Simulation summary

compound & symmetry & system & functional & remark & result & observed \\
\hline
LiSnMoF6 & P-31c & - & r2SCAN+U & the magnetic order is undecided & largest atomic moment 1.76 μB; magnetisation 0.27 T; lead of parallel spins over the best other order 0.0 meV per magnetic atom & - \\
Ag1 Ba1 Bi1 Se3 & P2_1/m & - & r2SCAN+rVV10 & - & density 6.69 g/cm³; energy above competing phases 8 meV/atom; cohesive energy 3.71 eV/atom & - \\
Mg3 O8 Zn5 & P3m1 & temperature: 300 & Boltzmann equation in PET-MAD, on a structure that the potential relaxed and DFT didn't & - & mean lattice thermal conductivity at 300 K by the Boltzmann equation in a learned potential 29.78 W/(m K); lattice thermal conductivity in its best direction at 300 K by the Boltzmann equation in a learned potential 36.84 W/(m K); lattice thermal conductivity in its worst direction at 300 K by the Boltzmann equation in a learned potential 15.68 W/(m K); ratio of the best direction's lattice thermal conductivity to the worst's at 300 K by the Boltzmann equation in a learned potential 2.35; mean lattice thermal conductivity with one isotope of each element at 300 K by the Boltzmann equation in a learned potential 32.65 W/(m K); mean width of the phonons, as a share of their frequency, at 300 K by the Boltzmann equation in a learned potential 0.70 % & - \\
Bi1 Li3 Te1 & P4/nmm & - & r2SCAN+rVV10 & - & density 5.07 g/cm³; energy above competing phases 42 meV/atom; cohesive energy 2.81 eV/atom; states at Fermi level 0.13 per eV per atom & - \\
Ga1 Ni1 Si1 & F-43m & - & r2SCAN with the coupling to phonons & - & Sommerfeld coefficient γ in r2SCAN 3.03 mJ/(mol K²) & - \\
Nd14Cu2P6S7 & P63/mmc & - & DFT-r2SCAN & - & density 6.02 g/cm³; energy above competing phases 5 meV/atom; states at Fermi level 0.35 per eV per atom & - \\
CeMg2Si2-type BaPd2As2 & - & (001) surface, another termination & DFT-r2SCAN & - & surface energy 0.83 J/m² & - \\
CuPt2GaO6 & C2/m & - & r2SCAN+U & - & energy of formation -1.00 eV per atom & - \\
fcc tin & - & - & r2SCAN+rVV10 & - & volume 26.8 Å³ per atom & Sn (I41/amd): volume = 27.06 Å³/atom (298 K, diffraction) \\
wurtzite-derived orthorhombic zinc tin nitride & Pna2_1 & temperature: 300, mass of: N, mass: 24.0 & Boltzmann equation in r2SCAN, with N's mass set to 24 & - & mean lattice thermal conductivity at 300 K by the Boltzmann equation in r2SCAN, with one element's mass changed 38.60 W/(m K); lattice thermal conductivity in its best direction at 300 K by the Boltzmann equation in r2SCAN, with one element's mass changed 39.22 W/(m K); lattice thermal conductivity in its worst direction at 300 K by the Boltzmann equation in r2SCAN, with one element's mass changed 38.22 W/(m K); ratio of the best direction's lattice thermal conductivity to the worst's at 300 K by the Boltzmann equation in r2SCAN, with one element's mass changed 1.03; mean lattice thermal conductivity with one isotope of each element at 300 K by the Boltzmann equation in r2SCAN, with one element's mass changed 40.87 W/(m K); mean width of the phonons, as a share of their frequency, at 300 K by the Boltzmann equation in r2SCAN, with one element's mass changed 0.83 % & - \\
Si3As4 & I-42m & - & r2SCAN+rVV10 & - & bulk modulus 64 GPa & - \\
Ni1 Pd2 Ti1 & Cmcm & - & DFT-r2SCAN & - & volume 13.7 Å³ per atom & - \\
As5 Cd2 Ga1 S1 Si2 Zn1 & P1 & - & HSEsol & - & calculated least direct gap 1.95 eV; density 5.04 g/cm³ & - \\
Ge1 Mn2 O8 Zn2 & C2/m & - & DFT-r2SCAN & - & shear modulus 60 GPa; Young's modulus 160 GPa & - \\
YWN3 & Pna21 & - & r2SCANh & - & electronic permittivity 9.99; lowest optical vibration at Γ 83 cm⁻¹; highest vibration at Γ, with the longitudinal shift 991 cm⁻¹ & - \\
Cd1 I4 Zn1 & I-4 & gap: HSE06, wavelength: 193, period: 100, width: 30, height: 150 & Meep, on r2SCAN with the gap of HSE06 & - & wire-grid extinction ratio at 193 nm 26.6 dB; wire-grid transmittance at 193 nm 31 % & - \\